{"formula": "(100) C11b Hf2Cu surface", "case": "4.7 Å film", "xc": "r²SCAN", "work function [eV]": 3.60}
{"formula": "(001) CrB-type ZrNi surface", "case": "12.2 Å film", "xc": "GGA-PBE", "work function [eV]": 3.87}
{"formula": "TiOCl", "sg": "Pmmn", "case": "sheet, 2 layers", "xc": "LDA", "work function [eV]": 5.36}
{"formula": "(100) low-temperature Ni3Sn2 surface", "case": "10.6 Å film", "xc": "r²SCAN", "work function [eV]": 4.64}
{"formula": "(010) CoNiAs2 surface", "sg": "Pnnm", "case": "12.5 Å film", "xc": "GGA-PBEsol", "work function [eV]": 4.80}
{"formula": "(110) PtSn4 surface", "sg": "Ccce", "case": "8.4 Å film", "xc": "r²SCAN", "work function [eV]": 4.28, "expt.": "PtSn4 (orthorhombic PtSn4, Ccce): work function = 4.7 eV (film, (010) face, photoemission secondary electron cut-off)"}
{"formula": "molybdenum ditelluride", "case": "substitutional Sb impurity at the Te site in a sheet, 12.5% Sb", "xc": "SCAN", "remark": "doubtful", "work function [eV]": 4.98}
{"formula": "(110) Fe3NiB2 surface", "sg": "Fmm2", "case": "7.0 Å film", "xc": "LDA", "work function [eV]": 4.92}
{"formula": "(010) PdCuSn2 surface", "sg": "Pnnm", "case": "3.5 Å film", "xc": "RPBE", "work function [eV]": 4.11}
{"formula": "nickel germanide", "case": "(001)-oriented film, about 9 Å thick", "xc": "GGA-PBEsol", "work function [eV]": 4.55}
{"formula": "(101) cupric oxide surface", "sg": "P42/mmc", "case": "7.7 Å film", "xc": "GGA-PBE", "work function [eV]": 5.43, "expt.": "CuO (C2/c): work function = 5.34 eV (photoelectric threshold of semiconductor, surface possibly not fully clean)"}
{"formula": "ordered In0.5Ga0.5O", "sg": "P3m1", "case": "two-dimensional (2D) nanosheet, 1 layer", "xc": "PBE+D3(BJ)", "remark": "doubtful", "work function [eV]": 4.50}